Computed values

## CrRh<sub>2</sub>, thin (010)-oriented layer, about 14 Å thick ({10-10} on the underlying hexagonal axes), with Ni for the outermost Rh
BLYP results
DOS within ~0.2 eV of E<sub>F</sub>: 1.255 states/eV per atom
spin polarisation of the electronic states near the Fermi level: -1.25 %

## Hf<sub>3</sub>Zr<sub>3</sub>FeSe<sub>2</sub> [P31m, No. 157]
PET-OMat-S (machine-learned potential) results
ΔH<sub>f</sub>: -0.6 eV/atom

## BaSrSi(100) surface [Pnma, No. 62], 16.8 Å film
SG4 results
remark: doubtful: the gap is so narrow that the bands may be crossed or inverted
theoretical minimum direct band gap: 0.116 eV

## TaSe2 [P-6m2], sheet, 1 layer
HSE06+D3(BJ) results
workfunction: 5.6 eV
measured: TaSe2 (P63/mmc): work function = 5.5 eV (film, 4 layers, in-situ ultraviolet photoemission)